DFT results

Ti(HF2)F2 in #12 / r2SCAN / largest atomic magnetic moment 0.72 Bohr magnetons / saturation magnetisation μ_0M_s 0.15 T / energy of the lowest non-ferromagnetic order relative to the ferromagnetic state 0.0 meV per magnetic atom
IrSbP in P21/c / HSE06 / calculated band gap 1.46 eV
VSn2 in #70 / PBE / volumetric mass density 7.78 g/cc / decomposition energy ΔEd (compound minus competing phases) -20 meV atom⁻¹ / energy of cohesion 3.96 eV atom⁻¹ / density of states at the Fermi level 0.73 per eV per atom
Fe4B6O13 in P1 / r²SCAN+U / atomic volume 10.5 Å³ per atom
KPbSb in #186 / the learned potential PET-MAD, at its own relaxed structure and not DFT's / MLFF-relaxed volume 38.08 Å³ per atom / MLFF formation energy at the MLFF-optimized geometry -0.472 eV atom⁻¹ / energy above the hull after geometry optimization with a machine-learning force field alone -78 meV atom⁻¹
CsBaInThTe5 in #36 / r²SCAN+rVV10 / enthalpy of formation -1.33 eV atom⁻¹
Rb2FeF4 in I4/mmm, double counting: following, kelvin: 600 / PBEsol+DMFT at 600 K / magnetic-ion share of the DMFT DOS at the gap edge where that share is smaller (0 if gapless or if a wide band sets the gap) 0.0 %
ZrOs in #221 / r2SCAN / volumetric mass density 13.33 g/cc / decomposition energy ΔEd (compound minus competing phases) -114 meV atom⁻¹ / energy of cohesion 7.53 eV atom⁻¹ / density of states at the Fermi level 0.18 per eV per atom
Mg3PoSe2 in #119 / an optimally tuned hybrid with spin-orbit coupling / calculated band gap 2.33 eV
K2NbVCl6 in #12 / r²SCAN+U+rVV10 / magnetization M 0.00 Bohr magnetons per atom
K2Bi3 in #69 / HSE06 / calculated band gap 0.00 eV
PrMnCo4 in #187, double counting: fixed, kelvin: 1200 / PBEsol+DMFT at 1200 K with a fixed double counting (remark: 4f levels left out) / magnetic-ion share of the DMFT DOS at the gap edge where that share is smaller (0 if gapless or if a wide band sets the gap) 0.0 %
Nb3Mo3Re2 in #155 / r2SCAN / atomic volume 16.4 Å³ per atom
Lu2MgO4 in #227 / HSE06 / calculated lowest direct bandgap 5.44 eV
Ca14Fe4O19 in #12 / r²SCAN+U / volumetric mass density 3.65 g/cc / decomposition energy ΔEd (compound minus competing phases) 34 meV atom⁻¹
BaSrPb in #62 / r2SCAN / volumetric mass density 5.64 g/cc / decomposition energy ΔEd (compound minus competing phases) -27 meV atom⁻¹ / energy of cohesion 2.97 eV atom⁻¹
Si3B7C3P7 in R3m / PBE / enthalpy of formation -0.32 eV atom⁻¹
K2AgAsSe4 in Fddd / PBE / atomic volume 31.7 Å³ per atom
BeGeF4 in P21 / HSE06 / calculated band gap 6.57 eV
Nd2Ru4Si3P in #99 / r2SCAN / volumetric mass density 7.89 g/cc / decomposition energy ΔEd (compound minus competing phases) -30 meV atom⁻¹ / density of states at the Fermi level 0.40 per eV per atom
La2Cu2O5 in P2/c / r2SCAN / calculated lowest direct bandgap 0.55 eV
MnCO3 (manganese(II) carbonate) in #13 / r²SCAN+U / volumetric mass density 3.56 g/cc / decomposition energy ΔEd (compound minus competing phases) 35 meV atom⁻¹ [experiment: MnCO3 (rhombohedral, R-3c): density 3.7 g/cm³ (single crystal)]
Li6OsO6 in R-3 / r2SCAN / enthalpy of formation -1.87 eV atom⁻¹
VCrMnAl in #216 / r2SCAN / atomic volume 13.1 Å³ per atom
Cu3CdTi4O12 in #204 / PBE / atomic volume 10.3 Å³ per atom [experiment: volume 10.09 Å³/atom (diffraction)]
SrHg2Ge2 in #139 / r2SCAN / volumetric mass density 8.56 g/cc / energy of cohesion 2.38 eV atom⁻¹ / density of states at the Fermi level 0.169 per eV per atom
CsK2Lu3O6 in #164 / HSE06 / enthalpy of formation -2.76 eV atom⁻¹
Sc3Ni3As2S in P-62m / PBE / enthalpy of formation -0.99 eV atom⁻¹
Rb2OsO4 in #139 / r2SCAN / magnetization M 0.19 Bohr magnetons per atom
Cs2AgMnF6 in #139 / r²SCAN+U / calculated band gap 0.96 eV
ZnGeN2 (zinc germanium dinitride) in #26 / HSE06 / atomic volume 11.3 Å³ per atom [experiment: ZnGeN2 (Pna21): volume 11.40 Å³/atom (diffraction)]
W3MoTcN3 in #156 / r2SCAN / atomic volume 11.4 Å³ per atom